Calculated properties

Compound, Symmetry, System, Method, Remark, Result, experiment
SrCaY4O8, F-43m, -, DFT-HSE06, -, elastic Debye temperature 428.1 K, -
ZrSc₅N₆, #12, "(010) surface plane, 9.5 Å thick", DFT (LDA), -, work function 2.82 eV, -
YLa₂Mg, #99, "neutral Y-on-La antisite defect (next to 8 La and 4 Y), relative to the pure elements, supercell of 32 atoms", DFT (LDA), doubtful: it includes the strain energy of another functional's geometry, defect formation energy 0.15 eV, -
W₃LuLaO₁₂, #9, -, DFT-PBEsol, -, onset of strong absorption (10 per μm) 3.986 eV; reflectance at 589 nm 16.02 %; refractive index at 589 nm 2.334; extinction coefficient at 589 nm 0.000; refractive index at 193 nm 2.122; extinction coefficient at 193 nm 1.033, -
Ti8C3N2, C2/m, "(110) surface, 15.4 Å film", DFT-r2SCAN, -, density of states within about 0.2 eV of the Fermi level 0.662 states/eV per atom, -
Ti₂TaSiC₄, #156, "(11-20) surface plane, 6.5 Å thick", r²SCAN+D3(BJ), -, surface energy 2.27 J/m2, -
AgMg₃Sr₄, -, "(110)-oriented slab, film thickness ~11 Å, plane indexed on the ordered lattice", DFT-PBEsol, -, density of states within about 0.2 eV of the Fermi level 0.965 states/eV per atom, -
Al₄Ni, #139, "neutral Ni-on-Al antisite defect (13-fold site), 45-atom supercell", DFT-HSE06, -, density of states within about 0.4 eV of the Fermi level 0.310 states/eV per atom, -
SnCu₃Pt₄, #139, -, BEEF-vdW, -, theoretical band gap 0.00 eV, -
ordered Mg₀.₆₂₅Zn₀.₃₇₅O, #6, -, DFT-PBEsol, -, energy of mixing from ZnO and MgO in the R3m structure -8.423 meV/atom, -
AuZrGe₂, #129, "(100) surface plane, 13.6 Å thick", DFT-r2SCAN, doubtful: it includes the strain energy of another functional's geometry, surface energy 1.36 J/m2, -
ordered Mg₀.₂₅Cd₀.₂₅Hg₀.₅Te, #160, "(11-20) surface plane, 4.6 Å thick", DFT-HSE06, -, surface energy 0.16 J/m2, -
CuSrF₄, #140, "neutral Cu vacancy, 24-atom supercell", DFT-r2SCAN, doubtful, net spin moment of the cell 3 μB, -
211 MAX phase AlTa₂C, -, -, DFT-PBEsol, -, lattice constant a 3.071 Å; lattice constant c 13.86 Å, "a = 3.075, c = 13.83 Å"
ordered CdS₀.₂Te₀.₈, #12, -, DFT-r2SCAN, -, mean distance from Te to its 6 nearest neighbours 3.051 Å, -
Ta6Mo5Co, Immm, -, WC, doubtful: it includes the strain energy of another functional's geometry, energy of formation -0.18 eV/atom, -